| formula | space group | system | method | remark | result | lab value |
|---|---|---|---|---|---|---|
| Cu-Ni-Sn-Bi compound CuNi3Sn2Bi | Cm | +2% [001] uniaxial strain, lateral dimensions fixed | DFT (PBEsol) | - | ⟨d_NN⟩ 2.540 angstrom; shortest bond length from Bi to its first coordination sphere 2.577 angstrom; maximum distance from Bi to its first-shell neighbors 2.840 angstrom | - |
| YPaO4 | I41/amd | +1.5% biaxial strain in the (001) plane | DFT (PBEsol) | - | static relative permittivity 24.3 | - |
| Pt-Al compound Pt2Al9 | P21/c | ε_biax = +1.5% in the (001) plane | DFT (PBEsol) | - | volume 16.6 Å³ per atom | - |
| potassium tungsten oxide (K3W4O12) | Im-3m | P = 8 GPa | PET-MAD-S 1.6 (machine-learned potential) | - | volume 12.0 Å³ per atom | - |
| As2S3 | P-1 | uniaxial [100] strain of -1.5% | MACE-MPA-0+D3(BJ) (machine-learned potential) | doubtful: a label or description may not fit the structure that was computed | volume 24.0 Å³ per atom | unstrained As2S3 (P-1): volume = 24.42 Å³/atom (diffraction) |
| ordered Mg0.5Zn0.5O | P-4m2 | - | DFT (PBE) | - | volumetric mass density 4.117 g cm⁻³; ⟨d_NN⟩ 1.991 angstrom; lattice constant a 3.284 angstrom; cell length c 4.551 angstrom; mean bond length between the Mg site and its 4 nearest neighbours 1.984 angstrom | - |
| cubic RuSrO3 | - | - | WC | - | net magnetization 0.28 μ_B/atom | RuSrO3 (orthorhombic): saturation moment per atom = 0.28 μB (low temperature) |
| Hg2STe | P3m1 | -1% uniaxial strain along [0001] | PW91 | - | volume 31.8 Å³ per atom | - |
| Cu3Se2 | P-421m | - | DFT (PBEsol) | - | formation enthalpy -0.14 eV atom⁻¹ | formation enthalpy = -96.8 kJ/mol, or -0.201 eV/atom (298.15 K, mean of direct synthesis calorimetry and electrochemical cell results) |
| Co3Nb3GeSi2 | P-62m | - | DFT (PBE) | - | net magnetization 0.00 μ_B/atom | - |
| Pb2ZrTiO6 | R3m | - | r2SCAN meta-GGA | doubtful: it includes the strain energy of another functional's geometry | formation enthalpy -2.61 eV atom⁻¹ | - |
| Zr2GeSiO8 | Cmmm | - | DFT (PBE) | - | volume 11.0 Å³ per atom | - |
| MgGeN2 | P21/c | -2% biaxial strain in the (010) plane | DFT (PBEsol) | - | maximum distance from N to its first-shell neighbors 2.116 angstrom; strain along the (010) plane normal 2.192 % | - |
| zinc-blende Si0.5Ge0.5 | - | - | DFT (PBEsol) | - | volume 21.3 Å³ per atom | - |
| indium gallium phosphide (InGa2P3) | P63mc | - | DFT (PBE) | - | volumetric mass density 4.236 g cm⁻³; ⟨d_NN⟩ 2.416 angstrom; lattice constant a 3.987 angstrom; cell length c 19.77 angstrom; mean bond length between the P site and its 4 nearest neighbours 2.453 angstrom | - |
| MoSe2 | - | sheet | HSE06 hybrid DFT | - | ionization energy 5.71 eV | - |